| Compound | Space group | System | Method | Result |
|---|---|---|---|---|
| Gd₁₃Sc₃O₂₄ | R3̄, rhombohedral | site: Gd1 | an estimate of Ce³⁺'s light (PBEsol ΔSCF and a learned potential's force constants, scaled to measurement) | estimated E_em (Ce³⁺, 5d→4f) 1.80 eV |
| La₈PdTa₆TeO₃₂ | P1, triclinic | - | r2SCANh | formation energy -3.17 eV/atom |
| Al₈VMo₃N₁₆H₈ | P6₃/mmc, hexagonal | - | r2SCAN | formation energy -0.95 eV/atom |
| Ni₇IrAs₇TeSe₈ | P1, triclinic | (100) surface, slab: large | the study of adsorption in BEEF-vdW (on RPBE's structures) | Bayesian error estimate σ for the adsorption energy of hydrogen (BEEF-vdW) 0.09 eV; Bayesian error estimate σ for the adsorption energy of sulfur (BEEF-vdW) 0.21 eV; σ_BEEF-vdW(ΔE_ads(H) − ΔE_ads(S)) 0.21 eV |
| Hf₃RhB₅ | Cmcm, orthorhombic | - | r2SCAN | mean atomic volume 11.0 Å^3/atom |
| Na4CaCr3O12 | Ia-3 | - | r2SCAN | formation energy -2.18 eV/atom |
| BaMg₂Sb₂ | P3̄m1, trigonal | - | r2SCAN+rVV10 | total magnetic moment per atom 0.00 Bohr magnetons per atom |
| Li2NiO3 | C2/c | - | r2SCAN+U | G 101 GPa; Young's modulus (Y) 242 GPa |